First-principles data

Compound & Space group & Case & measured & Theory & Computed bandgap [eV] \\
\hline
LuVPO & Pmma & - & - & HSE06 hybrid DFT & 1.18 \\
Ga₆AsP₅ & C222 & uniaxial strain ε = -1.6% along [010] & - & HSE06 hybrid DFT & 2.00 \\
MnAgCuAl & F-43m & -1% biaxial strain in the (001) plane & - & DFT-LDA & 0.00 \\
RbKCu₄Cl₄I₂ & Pm & - & - & MVS & 2.84 \\
Si₂CP₄ & Aea2 & [010]–[100] shear strain: +3.6% & - & HSE06 hybrid DFT & 0.52 \\
Ga₇AlAs₂Sb₆ & Pm & +2.4% biaxial strain parallel to (001) & - & DFT-LDA & 0.00 \\
CdHgZn₂Te₂Se₂ & P1 & - & - & DD-RSH-CAM & 1.50 \\
LaY₂ScP₄ & Cmmm & - & - & SG4 & 0.00 \\
Kr & R3̄m & - & Kr (Fm-3m): band gap = 11.59 eV & DD-r²SCANH & 12.18 \\
TiNb4 & C2/m & - & - & TASK & 0.00 \\
CePt₄In & F4̄3m & +2% biaxial strain parallel to (001) & unstrained CePt4In (cubic, F-43m): band gap = 0 eV (a metal, no gap) & HSE06 hybrid DFT & 0.00 \\
Sc₂FeAl₄Ga₂ & I4/mmm & constrained to the Sc₂FeAl₄Si₂ lattice & - & r2SCAN meta-GGA & 0.00 \\